[PBE0] BaCuSeF in #129, on the lattice of BaCuTeF: computed energy band gap = 3.06 eV [experiment: BaCuSeF (P4/nmm): band gap 3.0 eV (298 K, bulk, undoped)]
[r²SCAN] Ruddlesden-Popper Sr2TiO4, +4.5% shear strain between [110] and [001] (remark: doubtful): hole conductivity effective mass (directional harmonic mean) = 1.529 m0
[GAM] Sc8Si4TeSe3 in #166: cell volume per atom = 21.0 A^3/atom
[HISS] CaPb2S3 in #164, on the lattice of CaSn2S3: bulk modulus K = 73 GPa
[LDA] Mg2HfBiO6 in #146: density of states N(E) averaged over approximately E_F ± 0.2 eV = 0.480 states/eV per atom
[rev-vdW-DF2] AlSBr in #160: relative energy E_rel (reference: P21/m structure) = 3.30 meV/atom
[HSE] GdPd2Si2 in #139: computed energy band gap = 0.00 eV
[HSE] MoPd in #166 (remark: doubtful: it includes the strain energy of another functional's geometry): relative energy E_rel (reference: Pmma structure) = 156.3 meV/atom
[vdW-DF-C09] chalcopyrite ZnGeAs2 in I-42d, at 0.5 GPa: cell volume per atom = 23.0 A^3/atom [experiment: ZnGeAs2 (I-42d) at ambient pressure: volume 22.40 Å³/atom (diffraction)]
[r²SCAN+D3(BJ)] ZrSnS2Se2 in #156: lattice constant a = 3.735 Å, cell parameter along the c axis = 12.08 Å, crystallographic density D_x = 4.916 g/cc, avg. NN distance r_NN = 2.616 Å, shortest S nearest-neighbour distance = 2.564 Å, longest S bond length in the first coordination shell = 2.596 Å
[SevenNet-0 (machine-learned potential)] In2Ga2PSb3 in P3m1, -0.8% biaxial strain in the (0001) plane: strain-induced change in total energy = 0.708 meV/atom, ⟨σ_∥⟩ (tension positive) = -0.470 GPa
[rev-vdW-DF2] InPS in #12: computed energy band gap = 0.83 eV
[r²SCAN] Co7Rh in #139: formation energy per atom = -0.02 eV atom⁻¹
[TM] BeHgPbSe4 in #39 (remark: doubtful: it includes the strain energy of another functional's geometry): formation energy per atom = -0.23 eV atom⁻¹
[PET-OMat-S (machine-learned potential)] CdScPdNi in #216: cell volume per atom = 16.6 A^3/atom
[GGA-PBEsol] HfO in P-62m: cell volume per atom = 12.2 A^3/atom
[r²SCAN] K4NiP2 in #166 (remark: not the ground state): computed energy band gap = 0.72 eV
[LDA] BaAuAg in #12: computed energy band gap = 0.00 eV
[r²SCAN] Zr8OsRu in #2, -1.6% uniaxial strain along [001]: longest Os bond length in the first coordination shell = 2.823 Å, mean lateral strain ε_lat = 0.471 %
[LDA] AuAlSnSe4 in #5, I-4 order: cell volume per atom = 24.8 A^3/atom
[GLLB-SC] WSSe in #187: hole conductivity effective mass (directional harmonic mean) = 0.778 m0
[r²SCAN] PdNi3B2 in #42, +1% uniaxial strain along [100]: density of states N(E) averaged over approximately E_F ± 0.2 eV = 0.540 states/eV per atom, strain-induced change in total energy = 0.657 meV/atom, uniaxial tensile stress (negative in compression) = 2.462 GPa
[HSE06+D3] C12H12N2O2 in #2, at 3 GPa: computed energy band gap = 0.80 eV
[HSE] K2UBr6 in #225: maximum spin magnetic moment on a single atom = 1.955 μB
[r²SCAN] AgBiS in #1: cell volume per atom = 26.5 A^3/atom
[HSE] Ga6As3P2Sb in #8, +3% uniaxial strain along [001]: computed smallest direct gap = 0.849 eV, median energy of optical transitions = 3.827 eV
[GGA-PBEsol] Ba2HfO4 in #139: cell volume per atom = 16.4 A^3/atom
[r²SCAN+rVV10] HgSnSTe in #119: reflectance R at λ = 589 nm = 53.70 %, n at 589 nm = 3.765, imaginary part of the refractive index at 589 nm = 3.134, n at 193 nm = 1.267, imaginary part of the refractive index at 193 nm = 1.594
[HSE] Mo2Ir3Ni3 in #187: computed energy band gap = 0.00 eV
[PET-OMat-S (machine-learned potential)] TaCo3 in #59: cell volume per atom = 12.1 A^3/atom [experiment: TaCo3 (Pm-3m): volume 12.36 Å³/atom (diffraction)]
[LDA] ordered ScTe0.75Se0.25 in #65, Imma order with 42% unlike pairs (remark: doubtful: it includes the strain energy of another functional's geometry): ΔE relative to the Cmmm configuration = 0.027 meV/atom
[optB86b-vdW] ZrTaHf6 in Amm2: density of states N(E) averaged over approximately E_F ± 0.2 eV = 0.974 states/eV per atom